Simulation summary

When a neutral chromium interstitial in trigonal CrCdO6I (space group P312, no. 149) (supercell of 27 atoms) is calculated with HSE (remark: not the ground state), the calculated max. energy gap near EF is 1.757 eV, the calculated HOMO-LUMO energy gap ΔEHL is 1.072 eV, the net spin magnetization integrated over the cell is 9 μB and the maximum atom-resolved spin moment is 2.546 μB.

We ran r²SCAN on KLiMgO2 (space group C2/m) and found that its calculated max. energy gap near EF is 4.221 eV and its calculated HOMO-LUMO energy gap ΔEHL is 4.221 eV.

We ran HSE on tetragonal Cs5AuO2Se (space group P4/mmm, no. 123) and found that its calculated max. energy gap near EF is 2.203 eV and its calculated HOMO-LUMO energy gap ΔEHL is 2.203 eV.

When a zinc dopant on a gallium site (next to 3 As and 1 Sb) in triclinic GaAl2As2Sb (space group P1, no. 1) (site fraction 1/4) is calculated with r²SCAN, the calculated max. energy gap near EF is 0.775 eV and the calculated HOMO-LUMO energy gap ΔEHL is 0.000 eV.

We ran GW (G₀W₀@r2SCAN) on an antimony dopant on a bismuth site in rhombohedral LiSc2BiO6 (space group R3, no. 146) (with 14.3% antimony) and found that its calculated max. energy gap near EF is 4.153 eV and its calculated HOMO-LUMO energy gap ΔEHL is 4.153 eV.

When S substituting for P (site 2 of 2) in GaAl5N4P2 (space group Cm) (1 in 8) is calculated with r²SCAN, the calculated max. energy gap near EF is 0.787 eV and the calculated HOMO-LUMO energy gap ΔEHL is 0.000 eV.

When a fluorine dopant on an oxygen site in orthorhombic Sr2OBr2 (space group Ibam, no. 72) (site fraction 1/6) is calculated with HSE, the calculated max. energy gap near EF is 4.624 eV and the calculated HOMO-LUMO energy gap ΔEHL is 0.000 eV.

We ran HSE06+D3(BJ) on TiSnSe4 (space group P-3m1) and found that its calculated max. energy gap near EF is 0.432 eV and its calculated HOMO-LUMO energy gap ΔEHL is 0.432 eV.

We ran GGA-PBEsol on a neutral Se vacancy in BiSeO3Cl (space group P212121) (24-atom cell) and found that its calculated max. energy gap near EF is 1.326 eV and its calculated HOMO-LUMO energy gap ΔEHL is 1.326 eV.

Experiment gives SiO2 (P42/mnm) an optical gap of 8.75 eV (single crystal, 290 K, optical absorption threshold). We ran PBE0 on stishovite (SiO2) and found that its calculated max. energy gap near EF is 8.533 eV and its calculated HOMO-LUMO energy gap ΔEHL is 8.533 eV.

We ran mBJ on neutral indium on the aluminum site in rhombohedral ScIn2AlO6 (space group R3, no. 146) (supercell of 40 atoms) and found that its calculated max. energy gap near EF is 4.591 eV and its calculated HOMO-LUMO energy gap ΔEHL is 4.591 eV.

When neutral selenium on the tellurium site (site 2 of 2) in triclinic Pb7S2Se2Te3 (space group P-1, no. 2) (supercell of 28 atoms) is calculated with HSE, the calculated max. energy gap near EF is 0.938 eV and the calculated HOMO-LUMO energy gap ΔEHL is 0.938 eV.

When tetragonal CdZn2Se3 (space group I-4m2, no. 119) is calculated with LDA, the calculated max. energy gap near EF is 0.655 eV and the calculated HOMO-LUMO energy gap ΔEHL is 0.655 eV.

When a neutral lithium vacancy (site 2 of 5) in monoclinic Li8TeSe3O16 (space group P2, no. 3) (supercell of 28 atoms) is calculated with RS-DDH, the calculated max. energy gap near EF is 3.147 eV, the calculated HOMO-LUMO energy gap ΔEHL is 3.147 eV, the net spin magnetization integrated over the cell is 1 μB and the maximum atom-resolved spin moment is 0.691 μB.

When a rhenium dopant on a mercury site in wurtz-stannite Cu2HgSiS4 (site fraction 1/4) is calculated with r2SCAN+D3(BJ)-ATM (remark: doubtful), the calculated max. energy gap near EF is 0.224 eV.

We ran LDA on an antimony dopant on a germanium site in rhombohedral MgLa2GeO6 (space group R-3, no. 148) (site fraction 1/7) and found that its calculated max. energy gap near EF is 3.407 eV and its calculated HOMO-LUMO energy gap ΔEHL is 0.113 eV.